Calculated properties

With LDA, we obtain for a neutral Vac_Ta center in rhombohedral ordered LiTa0.5Nb0.5O3 (R3, #146) (40 atoms/cell) a total magnetization of the cell of 5 μ_B and a largest local magnetic moment (spin contribution) of 0.994 μ_B.
With GGA-PBEsol, we obtain for the (110) facet of cubic OsRhAl2 intermetallic (Fm-3m, #225) (12.7 Å thin film) a N(E) within ~0.2 eV of E_F of 0.546 states/eV per atom.
With GGA-PBEsol, we obtain for tetragonal ordered Hf0.5Zr0.5Ge0.5Si0.5O4 (I-4, #82) an orientationally averaged electronic relative permittivity ε_r,∞ of 4.633, a static refractive index n(0) averaged over directions of 2.152 and a birefringence Δn (n_e − n_o) of -0.040.
Calculations on a zinc-blende AlN(110) slab (6.2 Å thin film) with PBE+D3 yield a VBM depth below vacuum of 5.80 eV. Experimentally, AlN (P63mc) has an ionisation energy of 9.5 eV (air-exposed epitaxial film, unchanged after sputter and anneal, synchrotron ARUPS).
Calculations on a trigonal ordered Cd0.5Hg0.5Te(11-20) slab (P3m1, #156) (9.2 Å thin film) with GGA-PBEsol yield a VBM depth below vacuum of 5.22 eV.
With LDA, we obtain for the (100) surface of Pt2Mo-type VNi2 (Immm) (6.2 Å film) (remark: doubtful: it includes the strain energy of another functional's geometry) a γ_surf of 3.23 J m-2.
With r²SCAN, we obtain for a sheet of trigonal WSSe (P-3m1, #164) (thickness of 2 layers) a computed lowest direct band-gap energy E_dir of 1.874 eV. When WSSe (alloy, P63/mmc) is measured, the optical gap is 1.77 eV (1 layer, micro-photoluminescence peak).
Calculations on a (11-20) film of SrMg2CO (thickness: approx. 8 Å, indexing: ordered cell, substitution: Ca for outermost Sr) with HSE (remark: doubtful: the step to a band edge, which was taken from another method's bands, may not hold here) yield a computed VBM–CBM gap of 0.15 eV.
With PET-OMat-S+D3(BJ) (machine-learned potential), we obtain for the (110) surface of ZnO (F-43m) (6.5 Å film) a γ_surf of 1.21 J m-2.
Calculations on a neutral Vac_O center (4-fold site) in hexagonal indium manganese oxide (InMnO3) (P63/mmc, #194) (30 atoms/cell) with r²SCAN (remark: not the ground state) yield a N(E) within ~0.4 eV of E_F of 0.110 states/eV per atom, a spin polarization ratio near the Fermi energy of 97.92 %, a total magnetization of the cell of 24 μ_B and a largest local magnetic moment (spin contribution) of 4.060 μ_B.
With GGA-PBE, we obtain for rhombohedral ordered AlAs0.5Sb0.5 (R3m, #160) a volume per atom of 26.7 A^3/atom.
Calculations on the (010) facet of monoclinic hafnium zirconium nickel phosphide (HfZrNiP) (P21/m, #11) (7.2 Å thin film) with GGA-PBE yield a γ_surf of 2.04 J m-2.
Calculations on a neutral Va_N center (next to 3 Nb and 3 V) in trigonal tantalum niobium vanadium nitride (TaNbVN3) (P3m1, #156) (24-atom cell, μ_i = μ_i(pure element)) with SevenNet-l3i5 (machine-learned potential) yield a ΔE_f of 2.23 eV.
With GGA-PBEsol, we obtain for a neutral Al vacancy (next to 3 As and 1 P) in Al4PAs3 (Amm2) (32-atom cell) (remark: doubtful) a total magnetization of the cell of 0.347 μ_B and a largest local magnetic moment (spin contribution) of 0.079 μ_B.
Calculations on monoclinic palladium nickel silicide (PdNiSi2) (P21/m, #11) with MACE-MPA-0 (machine-learned potential) yield a Hill shear modulus of 66.46 GPa and a VRH-averaged elastic modulus E of 174.9 GPa.
With SevenNet-l3i5 (machine-learned potential), we obtain for orthorhombic titanium oxide (TiO2) (Pnma, #62) a formation energy per atom of -3.04 eV per atom. As measured, TiO2 (phase not stated) has a formation enthalpy of -226 kcal/mol (298 K).
With PBE+D3, we obtain for orthorhombic ordered Zn0.75Cd0.25P2 (C222, #21) a formation energy per atom of -0.16 eV per atom.
Calculations on tetragonal Cs2MnHF5 (I4mm, #107) with revPBE (remark: doubtful) yield a directionally averaged hole effective mass (harmonic mean) of 7.444 m_0.
With GGA-PBE, we obtain for a tetragonal BaFe2As2(101) slab (I4/mmm, #139) (3.8 Å thin film) (remark: doubtful) a vacuum work function of 4.24 eV. Experiment gives BaFe2As2 (122-type iron arsenide, I4/mmm) a work function of 1.8 eV ((001) face, photoemission spectroscopy).
Calculations on the (110) surface of zinc-blende CdS (F-43m) (6.3 Å film) with HSE06@PBE yield a VBM depth below vacuum of 6.57 eV. Experimentally, CdS (phase not stated) has an ionisation energy of 6.7 eV (single crystal, (110) face, 1x1 surface).
With HSE06@PBE, we obtain for a wurtzite MgTe(10-10) slab (P63mc, #186) (7.9 Å thin film) a computed VBM–CBM gap of 3.31 eV. As measured, bulk MgTe (β, wurtzite, P63mc) has a band gap of 3.49 eV (direct).
With PBEsol+D3(BJ), we obtain for the (11-20) facet of trigonal indium aluminum phosphide (InAl2P3) (P3m1, #156) (8.0 Å thin film) a VBM depth below vacuum of 5.52 eV.
Calculations on an orthorhombic ordered In0.4Ga0.2Al0.4Sb(100) slab (Imm2, #44) (6.8 Å thin film) with GGA-PBE yield a VBM depth below vacuum of 4.77 eV.
Calculations on a sheet of In2TeSe (Cm) (2 layers) with HSE06@PBE yield an electron affinity χ of 4.12 eV.